PBEsol gives GeSi2 (C2/m) a cell volume per atom of 21.0 Å³/atom.
MACE-MPA-0+D3(BJ) (machine-learned potential) predicts that NaMnAs (P4/nmm) (biaxial ε_∥ = -1.2%, (110) plane) has a cell volume per atom of 17.4 Å³/atom. Measurements on unstrained NaMnAs (P4/nmm) find a volume of 20.87 Å³/atom (diffraction).
GFN1-xTB (tight binding) predicts that zinc-blende lead telluride (F-43m) has a cell volume per atom of 43.6 Å³/atom. As measured, PbTe (Fm-3m) has a volume of 33.60 Å³/atom (diffraction).
LDA gives Ge2ZrSnO6 (R3m) a cell volume per atom of 13.5 Å³/atom.
PET-OMAD-S (machine-learned potential) gives cubic double perovskite Sr2AlSbO6 (pressurized to 10 GPa) a cell volume per atom of 11.1 Å³/atom.
GFN1-xTB (tight binding) predicts that pilsenite (Bi4Te3) (R-3m) has a cell volume per atom of 31.4 Å³/atom. In experiments on it, the volume is 34.22 Å³/atom (diffraction).
SevenNet-l3i5 (machine-learned potential) predicts that ThMnSe3 (Cmcm) (remark: not the ground state) has a cell volume per atom of 24.3 Å³/atom. As measured, it has a volume of 23.95 Å³/atom (diffraction).
PBE gives CsCl-type MnHg (Pm-3m) (remark: not the ground state) a cell volume per atom of 18.4 Å³/atom. Experimentally, it has a volume of 18.38 Å³/atom (diffraction).
PBE gives Ge3Hf3N8 (P-6) a cell volume per atom of 14.9 Å³/atom.
LDA predicts that Ta6CN2 (P312) has a cell volume per atom of 13.1 Å³/atom.
rigid-ion Morse (force field) predicts that ordered Mg0.5Zn0.5O (Ima2) (under uniaxial strain of +1.5% in the [010] direction) has a cell volume per atom of 11.9 Å³/atom.
PBEsol predicts that HfZrWC (P-6m2) (under uniaxial strain of -3% in the [0001] direction) has a cell volume per atom of 15.8 Å³/atom.
PET-MAD-S 1.6 (machine-learned potential) predicts that In2GaAl5N8 (P3m1) has a cell volume per atom of 11.8 Å³/atom.
GFN1-xTB (tight binding) predicts that zinc-blende GeC (F-43m) (-1.5% biaxial strain in the (110) plane) has a cell volume per atom of 12.1 Å³/atom.
PBEsol predicts that NbVSiGe (Pmm2) (pressurized to 10 GPa) has a cell volume per atom of 14.1 Å³/atom.
PET-OMat-S (machine-learned potential) predicts that Ga3Al3As2N4 (Cm) has a cell volume per atom of 14.3 Å³/atom.
PBE gives HfZrGe2O8 (Cm) a cell volume per atom of 12.6 Å³/atom.
r²SCAN predicts that CsGeI2Br (Pmmm) has a cell volume per atom of 39.4 Å³/atom.
r2SCAN+rVV10 gives CdI2-type hafnium diselenide a cell volume per atom of 25.2 Å³/atom.
r²SCAN predicts that delta-titanium hydride (Fm-3m) has a cell volume per atom of 7.1 Å³/atom. In the lab, TiH2 (Fm-3m) shows a volume of 7.25 Å³/atom (diffraction).
PBE predicts that GeWO5 (I4mm) (at 8 GPa) has a cell volume per atom of 15.6 Å³/atom.
PET-OMat-S (machine-learned potential) predicts that In3AlP3As (Amm2) has a cell volume per atom of 20.7 Å³/atom.
PBE gives Hg3SeTe2 (Imm2) a cell volume per atom of 34.8 Å³/atom.
MACE-MPA-0 (machine-learned potential) predicts that Ti2HfO5 (Cm) (biaxial ε_∥ = +1.2%, (001) plane) has a cell volume per atom of 12.4 Å³/atom.
PBEsol predicts that PdNi3Si2 (P-3m1) (pressurized to 6 GPa) has a cell volume per atom of 11.2 Å³/atom.
PET-OMat-S (machine-learned potential) predicts that Cu2Ni (I4/mmm) has a cell volume per atom of 11.4 Å³/atom.
PBEsol predicts that In2GaAlO6 (P-6m2) (biaxial ε_∥ = +1%, (11-20) plane) has a cell volume per atom of 11.4 Å³/atom.
PBE gives ordered Mg0.75Zn0.25O (P2/m) a cell volume per atom of 9.8 Å³/atom.
PBE+D3(BJ) gives PbHgSe2 (P-6m2) a cell volume per atom of 33.8 Å³/atom.
PBE gives Pb2ZrTiO6 (PZT 50/50) (Amm2) a cell volume per atom of 14.1 Å³/atom.
r2SCAN+rVV10 gives Sc2Ge2Te5 (P-3m1) (biaxial ε_∥ = -1%, (11-20) plane) a cell volume per atom of 28.2 Å³/atom.
LAK predicts that HfTiNb2N4 (P2/m) (+0.5% uniaxial strain along [001]) has a cell volume per atom of 11.0 Å³/atom.